Computed values

Task: estimate the DFT (PBE) result for 3C-aluminum nitride.
Answer: static εr 8.7
In experiments on AlN (F-43m), the static permittivity is 8.07 (film, from the ellipsometric dielectric function).

Q: What does DFT (PBE) give for zinc-blende calcium sulfide?
A: The static εr is 6.3.
When CaS (Fm-3m) is measured, the static permittivity is 9.3.

Task: estimate the PBE+D3(BJ) result for 2H-tungsten diselenide (+4.5% shear strain between [1-100] and [0001]).
Answer: static εr 13.3
In the lab, unstrained WSe2 (P63/mmc) shows a static permittivity of 9 (along c).

Q: What does DFT (PBEsol) give for sinoite (disilicon dinitride oxide) (+1% biaxial strain in the (100) plane)?
A: The static εr is 6.3.
Experimentally, unstrained Si2N2O (Cmc21) has a static permittivity of 4.8 (ceramic, at 10 GHz).

Q: What does DFT (PBE) give for titanium dioxide (anatase)?
A: The static εr is 59.5.
Measurements on it find a static permittivity of 31 (anatase).

Q: What does DFT (PBEsol) give for alpha-quartz silica (-3% biaxial strain in the (0001) plane)?
A: The static εr is 4.8.
Measurements on unstrained SiO2 (quartz, P3121) find a static permittivity of 4.5 (at 1.8 GHz).

Q: What does DFT (PBEsol) give for sulvanite Cu3VS4 (P-43m)?
A: The static εr is 7.9.

Q: What does DFT (PBE) give for antifluorite Rb2S (Fm-3m)?
A: The static εr is 6.6.